Computed values

As measured, MgTe (P63mc) has a volume of 32.42 Å³/atom (diffraction). Calculations on wurtzite MgTe with PBEsol yield a volume of 33 Å³/atom.